First-principles data

monoclinic O24 Pr4 Rh7 Sc5 in P2$_{1}$/c, #14 by r²SCAN, of the electrons alone, at long wavelengths -> refractive index (RI) 2.809, refractive index anisotropy (Δn) 0.279
rhombohedral B3 H1 Sc2 in R$\bar{3}$m, #166 by DFT (r2SCAN) -> ρ(300 K) 14.4 micro-ohm cm
cubic Ca1 F3 Rb1 in Pm$\bar{3}$m, #221 by DFT (r2SCAN) (remark: without LO-TO splitting) -> maximum zone-center phonon frequency (no LO-TO splitting) 416 cm-1
monoclinic F5 Na2 O6 V3 in Cc, #9 by DFT (r2SCAN) -> calculated band-gap energy 2.42 eV
LiAcSbH in P3m1 by HSE06, of the electrons alone, at long wavelengths -> refractive index (RI) 3.165, refractive index anisotropy (Δn) 0.122
hexagonal I2 Zr1 in P6$_{3}$/mmc, #194 by r²SCAN+rVV10 -> average volume per atom 30.8 Å^3/atom [experimental value: I2 Zr1 (P21/m): volume = 31.61 Å³/atom (diffraction)]
monoclinic Cl6 Pd1 Zr1 in C2/c, #15 by r²SCAN+rVV10 -> average volume per atom 26.6 Å^3/atom
rhombohedral Br2 Cl1 Cs1 in R3m, #160 by r²SCAN+rVV10 with independent particles and HSE06's gap, at 589 nm -> birefringence at 589 nm (if below the direct band gap) 1.066
hexagonal Al1 Ca1 Si1 in P6$_{3}$/mmc, #194 by r²SCAN+rVV10 -> crystallographic density D$_{x}$ 2.37 g/cc, E$_{hull}$ (compound itself excluded from the hull) 18 meV per atom, cohesive energy per atom 4.02 eV/atom, Fermi-level density of states 0.34 per eV per atom
hexagonal Ga2 Hg1 Mg6 in P$\bar{6}$2m, #189 by DFT (r2SCAN) -> average volume per atom 20.1 Å^3/atom
tetragonal Bi1 F4 Tl1 in P4/mmm, #123 by DFT (r2SCAN) -> average volume per atom 17.6 Å^3/atom
trigonal K1 Li1 O2 Zn1 in P3m1, #156 by r²SCAN, averaged at 300 K -> avg. m$_{h}$* 3.01 m_e
monoclinic O9 Se4 Zn2 in C2, #5 by an optimally tuned hybrid (PBE-based) -> optimally tuned short-range exact-exchange fraction 37.5 %, spread Ω of the Wannier function used in the optimal tuning 3.51 Å²
tetragonal H2 Ir1 Mg1 in P4/mmm, #123 by DFT (r2SCAN) -> average volume per atom 9.3 Å^3/atom
Rb2Sr(TeO3)2 in P-3 by DFT (r2SCAN) -> crystallographic density D$_{x}$ 3.76 g/cc, E$_{hull}$ (compound itself excluded from the hull) 28 meV per atom, cohesive energy per atom 4.07 eV/atom
Zn2(SeO3)Cl2 in Pccn by r²SCAN+rVV10 -> ΔH$_{f}$ -1.31 eV/atom
tetragonal Cd2 Se4 Sn1 in I$\bar{4}$, #82 by DD-RSH-CAM with spin-orbit coupling -> calculated band-gap energy 1.88 eV
tetragonal Cs2 F2 H4 Zr1 in I4/mmm, #139 by the Bethe-Salpeter equation (on r²SCAN's bands) -> S$_{1}$ exciton binding energy (BSE) 2.288 eV, energy offset ΔE of the lowest optically bright exciton from the lowest singlet state 0.000 meV, total oscillator strength of the lowest bright exciton 0.49 per nm³, oscillator strength of the first bright exciton along its strongest polarization direction 0.7 per nm³, singlet–triplet exchange splitting of the lowest exciton 361.5 meV
LiGaS2 in Pna21 by at 0 K, r²SCAN -> largest component of the clamped Pockels tensor 1.38 pm/V, largest product of refractive index cubed and clamped Pockels coefficient 13.7 pm/V, clamped (n³r/ε)_max with ε along the field 1.81 pm/V
tetragonal H4 In1 Th2 in I4/mcm, #140 by DFT (r2SCAN) -> average volume per atom 14.2 Å^3/atom
rhombohedral O3 Sn1 Ti1 in R$\bar{3}$, #148 by hybrid DFT (HSE06) -> ΔH$_{f}$ -2.42 eV/atom
orthorhombic F4 Mg1 Pb1 in Cmc2$_{1}$, #36 by r²SCAN+rVV10 -> crystallographic density D$_{x}$ 6.41 g/cc, E$_{hull}$ (compound itself excluded from the hull) 16 meV per atom, cohesive energy per atom 4.63 eV/atom
cubic Sr1 Te3 in Im$\bar{3}$m, #229 by DFT (r2SCAN) -> average volume per atom 35.6 Å^3/atom
rhombohedral Dy4 Ge3 S12 in R3c, #161 by DFT (r2SCAN) -> ΔH$_{f}$ -1.44 eV/atom
tetragonal Ag4 O4 Si1 in P4$_{2}$/n, #86 by DFT (r2SCAN) -> effective mass of electrons 0.84 m_e
trigonal Hf1 Pd1 Pt1 S6 in P312, #149 by optB86b-vdW -> ΔH$_{f}$ -0.69 eV/atom
tetragonal Na2 O4 S1 in I$\bar{4}$, #82 by hybrid DFT (HSE06) -> calculated band-gap energy 6.73 eV
orthorhombic BiO(HCO$_{2}$) in Cmme, #67 by DFT (r2SCAN) -> ΔH$_{f}$ -1.03 eV/atom
orthorhombic B1 Zr1 in Cmcm, #63 by DFT (r2SCAN) (remark: the magnetic order is undecided) -> net magnetization 0.12 μ_B/atom
tetragonal Ga2 Ge1 Mg1 Pt2 in P$\bar{4}$m2, #115 by DFT (r2SCAN) -> width of the hyperbolic energy window 0.00 eV, C* value in CIELAB colour space 21, lightness index L* 85, CIELAB a* 3, CIE 1976 colour parameter b* 21, lowest principal plasma energy 6.21 eV
monoclinic Bi13 I6 Ni4 in P2/m, #10 by r²SCAN+rVV10 -> net magnetization 0.00 μ_B/atom
trigonal B2 Re3 in P$\bar{3}$m1, #164 by PBEsol with the coupling to phonons -> electronic heat capacity coefficient γ$_{el}$ 9.58 mJ/(mol K²)